## GeSb2Te4 (space group R3m), +5.4% shear strain between [1-100] and [11-20]
rev-vdW-DF2 results
mean nearest-neighbor separation: 2.963 Å
shortest Sb nearest-neighbour distance: 2.983 Å
maximum first-shell Sb–neighbour separation r_max: 3.222 Å

## TaPtAs2I2 (space group Pm, #6)
LDA results
density of states N(E) averaged over approximately EF ± 0.2 eV: 0.409 states/eV per atom

## ordered CuS0.5Se0.5 (space group P3m1, #156), -3% biaxial strain in the (100) plane
SevenNet-l3i5 (machine-learned potential) results
E_strain: 8.027 meV per atom
average in-plane stress (tensile positive): -2.412 GPa

## AlCu (space group P-6m2, #187), -2% uniaxial strain along [1-100]
r2SCAN results
V/N: 13.1 Å3/atom
measured: unstrained AlCu (C2/m): volume 14.03 Å³/atom (diffraction)

## Al2AsSb (space group P4/mmm), on the lattice of Al2PSb
r2SCAN results
mean nearest-neighbor separation: 2.707 Å
As-site bond length averaged over the 6 nearest neighbours: 2.717 Å

## Fe (space group Fm-3m, #225)
PBE results
remark: doubtful
elastic modulus C44: 240.7 GPa
polycrystalline Poisson's ratio ν (Hill average): 0.246
longitudinal sound speed in the polycrystalline material: 7.586 km s⁻¹
transverse sound velocity vt of the polycrystalline aggregate: 4.400 km s⁻¹
θD from the mean sound velocity: 667.2 K
measured: Fe (Im-3m): Poisson's ratio 0.3 (298 K), longitudinal speed of sound 5900 m/s (typical value), transverse speed of sound 3200 m/s, or 3.2 km/s; Fe (phase not stated): Debye temperature 467 K (calorimetric, approximate high-temperature limit)

## CaMg4Fe (space group Pmma, #51)
PBE results
V/N: 23.5 Å3/atom

## MoFe2Al (space group Fm-3m, #225)
PBE results
density of states N(E) averaged over approximately EF ± 0.2 eV: 0.876 states/eV per atom
mean Fermi velocity ⟨vF⟩: 1.887 10⁵ m/s
degree of spin polarisation around EF: 83.95 %
highest spin magnetic moment among all atomic sites: 0.463 μ_B